Simulation summary

[r²SCAN+rVV10] 1T-PtS2 (P-3m1): mean atomic volume = 19 Å³/atom [measured: volume = 18.26 Å³/atom (diffraction)]